We ran HSE06 hybrid DFT on tetragonal LaVO₄ ((001) biaxial strain, ε = +1.5%) and found that its unit-cell edge length a is 7.572 Å, its unit-cell parameter c is 6.470 Å, its density is 4.545 g/cm3, its ⟨dNN⟩ is 1.842 Å, its minimum first-shell coordination distance d_min of La is 2.525 Å and its longest La–neighbour distance in the first coordination sphere is 2.525 Å. As measured, unstrained LaVO4 (I41/amd) has a = 7.457, c = 6.548 Å (powder). When orthorhombic NbWCu₂Rh₂ (Imm2, orthorhombic) is calculated with HSE06 hybrid DFT, the cell volume per atom is 14.0 Å3/atom. When tetragonal CsNaBr₂ (P4/nmm, tetragonal) is calculated with PBEsol+D3(BJ) (remark: doubtful: the cell is unstable against strain in DFT), the c11 is -4.56 GPa, the c12 is 46.86 GPa, the c13 is 6.88 GPa, the c33 is 31.78 GPa and the c44 is 2.20 GPa. When hexagonal KAlO₂ (P6₃/mmc, hexagonal) is calculated with r2SCAN meta-GGA, the ΔHf is -2.65 eV atom⁻¹. Measurements on KAlO2 (Pbca) find a formation enthalpy of -1141 kJ/mol (298 K). We ran r²SCAN+rVV10 on HfNi2Al5 (I4/mmm) (-4.5% biaxial strain in the (001) plane) and found that its DOS near EF (about ±0.2 eV) is 0.254 states/eV per atom, its strain energy per atom is 53.32 meV per atom and its mean in-plane normal stress in the tension-positive convention is -14.41 GPa. When Pt6GaSn (Fm-3m) (at 3 GPa) is calculated with OFR2, the DOS near EF (about ±0.2 eV) is 0.489 states/eV per atom. We ran MACE-MPA-0 (machine-learned potential) on trigonal Mg₃Cd₂HgSe₆ (P3m1, trigonal) (under 4 GPa) and found that its cell volume per atom is 26.6 Å3/atom. When orthorhombic Cs₂Ag₂HfS₄ (C222, orthorhombic) is calculated with PET-MAD-S 1.6 (machine-learned potential), the frequency of the lowest Γ-point optical mode (negative values denote imaginary frequencies) is 26.07 cm⁻¹. We ran vdW-DF2 on rhombohedral Rb₄CsH₅ (R3̄m, rhombohedral) (remark: doubtful) and found that its harmonic average of the effective mass of holes over crystal directions is 0.894 mₑ. We ran PET-OMAD-S (machine-learned potential) on rhombohedral Cd₂STe (R3m, rhombohedral) and found that its cell volume per atom is 29.2 Å3/atom. When Co2Ag2Ru (I4mm) is calculated with DFT (PBEsol), the density is 10.72 g/cm3, the ⟨dNN⟩ is 2.529 Å, the unit-cell edge length a is 2.654 Å, the unit-cell parameter c is 19.10 Å and the avg. NN distance at the Ru site (13 neighbors) is 2.716 Å. We ran HSE06 hybrid DFT on Sr4Bi3SbO14 (C2/m) and found that its computed band gap Eg is 1.62 eV. When tetragonal HfWO₄ (P4/nmm, tetragonal) ((001) biaxial strain, ε = +1%) is calculated with r2SCAN meta-GGA, the cell volume per atom is 10.4 Å3/atom. When orthorhombic CrMnSb₂O₈ (Cmmm, orthorhombic) is calculated with DFT (PBEsol), the ΔHf is -1.65 eV atom⁻¹. When trigonal CoAg₄Cu₃ (P3m1, trigonal) is calculated with DFT-LDA, the DOS near EF (about ±0.2 eV) is 0.554 states/eV per atom, the DOS spin polarization near EF is -46.45 % and the max. atomic spin moment ms is 1.731 Bohr magnetons. When delafossite PdCoO₂ ([11̄00]–[0001] shear strain: +4.5%) is calculated with r²SCAN+rVV10, the DOS near EF (about ±0.2 eV) is 0.120 states/eV per atom, the strain energy per atom is 3.856 meV per atom and the σ_shear is 2.722 GPa. We ran vdW-DF2 on hexagonal LiI (P6₃/mmc, hexagonal) and found that its bulk modulus K is 20 GPa. In experiments on LiI (Fm-3m), the bulk modulus is 17 GPa (298 K). When monoclinic MgCd₂Hg₂Te₅ (C2/m, monoclinic) (under 8 GPa) is calculated with r2SCAN meta-GGA, the longest Cd–neighbour distance in the first coordination sphere is 2.943 Å and the ΔV/V0 is -11.29 %. When tetragonal NiAu₃ (I4/mmm, tetragonal) is calculated with DFT (PBEsol) (remark: doubtful: the average over energy may be far from the value at the Fermi level itself, and can even change the other way), the DOS near EF (about ±0.2 eV) is 0.569 states/eV per atom. When trigonal In₃AlGa₂As₃Sb₃ (P31m, trigonal) is calculated with DFT (PBEsol), the c44 is 21.67 GPa, the Hill-averaged Poisson ratio is 0.282, the Vickers hardness (empirical model) is 4.124 GPa, the polycrystalline longitudinal sound velocity is 4.105 km/s, the speed of sound (shear waves, polycrystal) is 2.260 km/s and the Debye characteristic temperature from elastic data is 245.5 K. When tetragonal LaY₂Co₂B₂P₃ (I4/mmm, tetragonal) is calculated with PBEsol+DMFT, the highest long-lived on-site d-electron moment in the paramagnetic (PM) phase is 0.314 Bohr magnetons, the maximum short-time (τ = 0) d-shell moment is 1.352 Bohr magnetons and the quasiparticle mass enhancement factor m*/mb is 1.482. When NaBeAs (P4/nmm) is calculated with r2SCAN meta-GGA, the cell volume per atom is 17.2 Å3/atom. In the lab, NaBeAs (P63/mmc) shows a volume of 18.85 Å³/atom (diffraction). When cubic Cu₃AsS₄ (P4̄3m, cubic) (+1% uniaxial strain parallel to [001]) is calculated with HSE06 hybrid DFT, the computed band gap Eg is 0.00 eV. When unstrained Cu3AsS4 (Pmn21) is measured, the band gap is 1.28 eV (powder, diffuse reflectance absorption edge). When rhombohedral Ag₇Zr₆F₃₁ (R3̄, rhombohedral) (+0.5% uniaxial strain parallel to [112̄0]) is calculated with r2SCAN meta-GGA, the cell volume per atom is 12.5 Å3/atom. As measured, unstrained Ag7Zr6F31 (R-3) has a volume of 12.61 Å³/atom (diffraction). We ran RS-DDH on monoclinic MgCd₃Hf₄N₈ (C2, monoclinic) and found that its computed direct band gap is 3.097 eV. We ran HISS+SOC on Ta8Ru3Zn (P4/mmm) and found that its DOS near EF (about ±0.4 eV) is 0.501 states/eV per atom. When MgCuSb2 (P4/nmm) is calculated with r2SCAN meta-GGA, the density is 6.303 g/cm3, the ⟨dNN⟩ is 2.840 Å, the unit-cell edge length a is 4.251 Å, the unit-cell parameter c is 9.661 Å and the avg. NN distance at the Mg site (12 neighbors) is 3.168 Å. We ran DFT (PBEsol) on rhombohedral InF₃ (R3̄c, rhombohedral) (constrained to the IrF₃ lattice) (remark: without LO-TO splitting) and found that its highest-frequency Γ mode without LO–TO splitting is 597 cm⁻¹. We ran HSE06 hybrid DFT on tetragonal Mg₂Hg₃Te₅ (I4̄m2, tetragonal) and found that its computed direct band gap is 1.045 eV and its median photon energy of the optical transitions is 4.189 eV. When rhombohedral MgB₂GeO₆ (R3̄, rhombohedral) is calculated with r²SCAN+rVV10, the median photon energy of the optical transitions is 12.84 eV. We ran SevenNet-0 (machine-learned potential) on trigonal CdHg₃Zn₄S₈ (P3m1, trigonal) and found that its c44 is 15.38 GPa, its Hill-averaged Poisson ratio is 0.352, its polycrystalline longitudinal sound velocity is 3.865 km/s, its speed of sound (shear waves, polycrystal) is 1.847 km/s and its Debye characteristic temperature from elastic data is 216.3 K. We ran r²SCAN+D3(BJ) on HgI (P63mc) (at 0.5 GPa) and found that its density is 7.322 g/cm3, its ⟨dNN⟩ is 2.927 Å and its minimum Hg–neighbor distance d_min is 2.927 Å. In experiments on HgI (tetragonal, I4/mmm) at ambient pressure, the density is 7.7 g/cm³ (X-ray density).